First-principles data

Within M11-L, Li₂O₈IBr (space group I4̄m2) (remark: doubtful) is found to have a hole effective mass m_h* harmonically averaged over directions of 4.258 m_0.
HfAg₃ (space group P4/nmm) was studied in PET-MAD-S 1.6 (machine-learned potential), where its cell volume per atom equals 18.5 Å3/atom.
RuCo₂NiAl₄ (space group P4/mmm) ((100) biaxial strain, ε_∥ = +2.4%, ε_⊥ = 0) was studied in HSE03, where its calculated E_gap equals 0.00 eV.
B₄NPSb₂ (space group R3m) was studied in PBEsol, where its calculated E_gap equals 0.00 eV.
SrMg₃PbN₄ (space group Cm) was studied in PET-OMat-S (machine-learned potential) (remark: without LO-TO splitting), where its highest-frequency Γ mode without LO–TO splitting equals 612 cm-1.
Within r2SCAN, Lu₄AuCu₂Ga (space group R3̄m) is found to have a ΔH_f of -0.54 eV/atom.
Within HSE06, HfInS₂ (space group R3̄m) is found to have a calculated E_gap of 0.00 eV.
La₄GeSi₃ (space group Pmm2) ((001) in-plane biaxial strain of +1.5%) was studied in r2SCAN, where its near-Fermi-level density of states (DOS, window half-width ≈ 0.2 eV) equals 0.865 states/eV per atom, its strain energy equals 5.023 meV per atom and its average in-plane stress (tensile positive) equals 2.024 GPa.
Within PBEsol, CsCdInCl6 (space group P312) (remark: without LO-TO splitting) is found to have a highest-frequency Γ mode without LO–TO splitting of 262 cm-1.
Within PET-OMat-S (machine-learned potential), TiPd₅Si (space group P4/mmm) is found to have a softest optical mode frequency at q = 0 (negative if unstable) of 101.0 cm-1.
BiGaWO6 (space group P312) was studied in PET-OMAD-S+D3(BJ) (machine-learned potential), where its shear modulus (VRH average) equals 61.23 GPa, its aggregate Young's modulus Y (VRH) equals 160.4 GPa, its elastic stiffness constant C11 equals 264.3 GPa, its elastic stiffness constant C12 equals 123.6 GPa, its elastic stiffness constant C13 equals 97.17 GPa and its elastic stiffness constant C33 equals 158.2 GPa.
Rb₂ReCl₆ (space group Fm3̄m) (keeping the K₂ReCl₆ lattice) was studied in PBEsol, where its largest local spin magnetic moment μ_spin equals 2.284 μB and its median of the energy distribution of optical transitions equals 8.200 eV.
Within r2SCAN, wurtzite-stannite Ag₂HgSnSe₄ (under uniaxial strain of -1% in the [001] direction) is found to have a cell volume per atom of 28.1 Å3/atom. In the lab, unstrained Ag2HgSnSe4 (Pmn21) shows a volume of 27.13 Å³/atom (diffraction).
Mg₂Cd₃S₃Se₂ (space group Imm2) (+1% [001] uniaxial strain, lateral dimensions fixed) was studied in r2SCAN, where its strain energy equals 0.378 meV per atom and its uniaxial stress (tension positive) equals 0.661 GPa.
Within r²SCAN+D3(BJ), Ga₂AlN₂Sb (space group P6₃mc) (1 GPa) is found to have a cell volume per atom of 15.9 Å3/atom.
Fe6Sc2N (space group P4/mmm) was studied in r2SCAN (remark: doubtful), where its cell volume per atom equals 12.5 Å3/atom.
PbSnO3 (space group P4mm) was studied in rSCAN, where its average electron effective mass equals 0.28 m_0.
KCaTa₂O₆ (space group Fm3̄m) (keeping the KBaTa₂O₆ lattice) was studied in HSE06, where its calculated E_gap equals 0.00 eV.
Ni₃Fe (space group Pmmn) was studied in GAM, where its spin polarization near the Fermi level equals -69.26 % and its largest local spin magnetic moment μ_spin equals 2.962 μB. As measured, Ni3Fe (phase not stated) has an ordered moment of 2.97 μB (for Fe, ordered alloy, order about 0.9 assumed, neutron diffraction).
Within PBEsol, Sn3CdS4 (space group Pm-3m) (-0.8% biaxial strain in the (001) plane) is found to have a cell volume per atom of 22.2 Å3/atom.
Within r2SCAN, RbCrVCl₆ (space group P3̄1c) is found to have a largest local spin magnetic moment μ_spin of 3.119 μB.
VWO₄ (space group Pmn2₁) was studied in PBEsol, where its calculated E_gap equals 0.00 eV.
InAl3N3Sb (space group P3m1) was studied in rev-vdW-DF2, where its unit cell dimension a equals 3.142 Å, its lattice parameter c equals 14.11 Å, its density ρ equals 4.950 g/cm³ and its mean distance to the closest neighbouring atom equals 2.056 Å.
Within PBEsol, W₄NiGaS₈ (space group F4̄3m) is found to have a cell volume per atom of 16.9 Å3/atom.